[DFT-PBE] V3Fe2Ir in Pmma: lattice parameter along the a axis = 12.40 angstrom, b = 2.812 angstrom, lattice parameter c = 4.305 angstrom
[DFT-PBEsol] Sr2Pt2Cd intermetallic in Immm, [100]–[010] shear strain: +4.5%: density of electronic states g(E) within roughly 0.2 eV on either side of the Fermi level = 0.443 states/eV per atom, strain energy E_s = 5.548 meV/atom, tangential stress = 1.690 GPa
[MEAM (force field)] Mn2CoNi intermetallic in Pmmm, at 8 gigapascals: cell volume per atom = 11.1 Å^3/atom
[DFT-PBE] Cs2SnI6 in Fm-3m: longitudinal wave speed c_L in a polycrystal = 1.740 km s⁻¹, aggregate shear-wave velocity V_S = 0.904 km s⁻¹, Θ_D (elastic) = 83.54 K
[DFT-PBEsol] K3Cl2Br in P-3m1: calculated minimum direct band gap = 4.949 eV
[DFT-PBEsol] GeSiCSn in Pmm2: lattice parameter along the a axis = 3.146 angstrom, b = 4.040 angstrom, lattice parameter c = 5.644 angstrom, D_calc = 5.358 g/cm³, average nearest-neighbor distance = 2.105 angstrom, minimum distance from C to its nearest neighbors = 1.874 angstrom
[rev-vdW-DF2] W3MoO12 (tungsten molybdenum oxide) in I4mm (remark: doubtful): directional harmonic mean hole mass ⟨1/m_h*⟩⁻¹ = 1.601 m0
[DFT-PBE] L10 AuCu in P4/mmm: D_calc = 14.42 g/cm³, average nearest-neighbor distance = 2.739 angstrom, lattice parameter along the a axis = 2.836 angstrom, lattice parameter c = 3.730 angstrom, mean Au-site bond distance (CN = 12) = 2.771 angstrom [expt.: a = 2.8, c = 3.67 Å (X-ray diffraction); AuCu (tetra-auricupride, P4/mmm): density = 15.03 g/cm³]
[DFT-PBE] HfTiO4 (hafnium titanate) in Pc: cell volume per atom = 11.0 Å^3/atom
[DFT-PBEsol] HfZrO4 in Cmmm, +1.6% uniaxial strain along [001]: static dielectric constant = 32.5 [expt.: Hf0.5Zr0.5O2 (ferroelectric orthorhombic, Pca21): static permittivity = 40 (film, 10 nm, C-V measurement)]
[DFT-PBEsol] LaCo2Si in R-3m: density of electronic states g(E) within roughly 0.2 eV on either side of the Fermi level = 0.879 states/eV per atom, Fermi-surface average of v_F = 2.345 10⁵ m/s
[DFT-PBE] ScYN2 in P4/mmm: lowest Γ-point phonon frequency excluding acoustic modes (imaginary reported as negative) = -153.8 1/cm
[PET-OMat-S (machine-learned potential)] Cd2AsBr in P3m1: isotropic shear modulus μ (Hill approximation) = 8.91 GPa, VRH-averaged elastic modulus E = 23.42 GPa, single-crystal elastic constant C11 = 53.94 GPa, single-crystal elastic constant C12 = 29.82 GPa, single-crystal elastic constant C13 = 7.79 GPa, single-crystal elastic constant C33 = 21.36 GPa
[DFT-PBEsol] epsilon-tantalum nitride in P-62m, +3% biaxial strain in (0001), no Poisson relaxation (remark: doubtful: the k-mesh, or the interpolation on it, may be too coarse): density of electronic states g(E) within roughly 0.2 eV on either side of the Fermi level = 0.103 states/eV per atom
[PET-MAD-S 1.6 (machine-learned potential)] Sn3PbO4 (tin lead oxide), free-standing 2D crystal, uniaxial ΔL/L_0 = -1.6% along the in-plane direction orthogonal to a shortest lattice vector: strain energy E_s = 2.573 meV/atom, uniaxial stress as force per unit width (positive for tension) = -1.402 N/m
[rev-vdW-DF2] Mo3NbSe2Te6 in Cm: heat of formation = -0.39 eV atom⁻¹
[DFT-HSE06] HfPtTe4 (hafnium platinum telluride) in P2/m: calculated bandgap energy = 0.00 eV
[Stillinger-Weber (force field)] Hg2STe in P3m1: cell volume per atom = 29.0 Å^3/atom
[MACE-MPA-0 (machine-learned potential)] V3Mn3Si2 in Pm: lowest Γ-point phonon frequency excluding acoustic modes (imaginary reported as negative) = 152.1 1/cm
[GFN1-xTB (tight binding)] Al3PAs2 in P3m1: cell volume per atom = 21.5 Å^3/atom
[SevenNet-l3i5 (machine-learned potential)] CsPbCl3 in R3m, -1% biaxial strain in the (0001) plane (remark: doubtful): lowest Γ-point phonon frequency excluding acoustic modes (imaginary reported as negative) = 15.92 1/cm
[GFN1-xTB (tight binding)] Ga3PAs2 in P3m1, biaxial ε_∥ = +0.5%, (0001) plane: lowest Γ-point phonon frequency excluding acoustic modes (imaginary reported as negative) = 46.66 1/cm
[Stillinger-Weber (force field)] α-gallium nitride, +1% [1-100] uniaxial strain: strain energy E_s = 1.005 meV/atom, uniaxial stress (tension positive) = 2.825 GPa
[DFT-PBEsol] W2Co2CuAl3 intermetallic in Pmmm: density of electronic states g(E) within roughly 0.2 eV on either side of the Fermi level = 0.778 states/eV per atom